First-principles data

Compound	Symmetry	Theory	Volume per atom [Å³ per atom]	experiment
PdCuSr2O5	No. 36	r2SCAN+U	13.1	-
Ruddlesden–Popper Nb2SrLi2O7	No. 63	r²SCAN	11.7	volume = 11.74 Å³/atom (diffraction)
GaIrMnTa	No. 216	r²SCAN	14.1	-
InCs4SbBr12	No. 123	r2SCAN+rVV10	34.6	-
Sc2CeK2Se6	No. 12	r2SCAN+rVV10	29.0	-
TcMg2N3	No. 2	r²SCAN	11.6	-
TcLiNaO4	No. 63	r²SCAN	13.2	-
MnFeAl	Pnma	r²SCAN	13.0	-
Ni14NbSi	No. 123	r²SCAN	10.9	-
apatite-type Ba5P3O12Br	-	r²SCAN	17.1	volume = 16.92 Å³/atom (293 K, diffraction)
C9H18Cl4N3O2P3	P-1	r2SCAN+rVV10	11.1	-
AlZn5Ag	No. 15	r²SCAN	15.7	-
RuMn3Cu3CaO12	No. 148	r2SCAN+U	9.7	-
InMgTm	No. 189	r²SCAN	24.5	-
Np3PbK4O12	No. 229	r²SCAN	16.2	-
LaBaON	No. 26	r²SCAN	23.5	-